DFT results

With HSEsol, we obtain for Y₃Ga₅O₁₂ garnet (remark: of the electrons alone, at long wavelengths) a n of 1.92 and a birefringence magnitude of 0.000. When it is measured, the refractive index is 1.93 (single crystal, at 633 nm).
With B3LYP, we obtain for wakefieldite (YVO₄) (remark: of the electrons alone, at long wavelengths) a n of 1.93 and a birefringence magnitude of 0.178. In experiments on it, the refractive index is 1.98 (zircon type, at 589 nm, synthetic) and the size of the birefringence is 0.23 (tetragonal, single crystal, at 589 nm).
With r2SCAN, we obtain for Ca₃Al₂Si₃O₁₂ (Ia3̄d) (using r2SCAN+D4 cell and atomic positions) (remark: of the electrons alone, at long wavelengths) a n of 1.75 and a birefringence magnitude of 0.000. Experiment gives it a refractive index of 1.75 (grossular (garnet), at 589 nm).
Calculations on double perovskite Ca₂InNbO₆ with LDA (remark: of the electrons alone, at long wavelengths) yield a n of 2.19 and a birefringence magnitude of 0.0357.
With r2SCAN+D3, we obtain for xenotime TbPO₄ (remark: of the electrons alone, at long wavelengths) a n of 1.77 and a birefringence magnitude of 0.0987. Experimentally, it has a refractive index of 1.866 (at 589 nm, along c).
With r2SCAN, we obtain for tetragonal AgGaS₂ (using r2SCAN+D4 cell and atomic positions) (remark: of the electrons alone, at long wavelengths) a n of 2.50 and a birefringence magnitude of 0.0657. Experiment gives it a refractive index of 2.4 (chalcopyrite, mid-infrared) and a size of the birefringence of 0.054 (at 10600 nm).
Calculations on zinc-blende InP (F-43m) with revPBE+D3 (remark: of the electrons alone, at long wavelengths) yield a n of 3.26 and a birefringence magnitude of 0.000. Experimentally, it has a refractive index of 3.4 (zincblende, 300 K).
Calculations on h-YInO₃ with r2SCAN0 (remark: of the electrons alone, at long wavelengths) yield a n of 1.90 and a birefringence magnitude of 0.0181.
Calculations on alpha-KNO₃ (Pnma) with BLYP (remark: of the electrons alone, at long wavelengths) yield a n of 1.42 and a birefringence magnitude of 0.163. As measured, it has a refractive index of 1.335 (at 589 nm, lower of two listed indices) and a size of the birefringence of 0.172 (niter, single crystal, at 589 nm).
With r2SCAN+D3, we obtain for nantokite (CuCl) (remark: of the electrons alone, at long wavelengths) a n of 2.13 and a birefringence magnitude of 0.000. In experiments on it, the refractive index is 1.915 (single crystal, at 5000 nm).
With PBE0, we obtain for Ca4GdO(BO3)3 (Cm) (remark: of the electrons alone, at long wavelengths) a n of 1.70 and a birefringence magnitude of 0.0347. Measurements on it find a size of the birefringence of 0.035 (single crystal, at 532 nm).
With r2SCAN+D3, we obtain for orthorhombic perovskite SmScO₃ (remark: of the electrons alone, at long wavelengths) a n of 2.12 and a birefringence magnitude of 0.0570. Experimentally, SmScO3 (Pnma) has a refractive index of 2.07 (film, ellipsometry at 400 nm).
Calculations on BaSi2O5 (Pnma) with LDA (remark: of the electrons alone, at long wavelengths) yield a n of 1.69 and a birefringence magnitude of 0.0340. In experiments on it, the refractive index is 1.617 (sanbornite (β, orthorhombic), at 589 nm, single value for biaxial crystal).
Calculations on Ba₂GdNbO₆ (I4/m) with PBE (remark: of the electrons alone, at long wavelengths) yield a n of 2.23 and a birefringence magnitude of 0.0227.
Calculations on BaGa₂Si₂O₈ (C2/c) with revPBE+D3 (remark: of the electrons alone, at long wavelengths) yield a n of 1.69 and a birefringence magnitude of 0.0187.
With HSE06, we obtain for CaNb₂O₆ (Pbcn) (at the r²SCAN equilibrium geometry) (remark: on the structure from r²SCAN, of the electrons alone, at long wavelengths) a n of 2.03 and a birefringence magnitude of 0.102. When CaNb2O6 (Pbcn) is measured, the refractive index is 2.07 (along a, alpha index).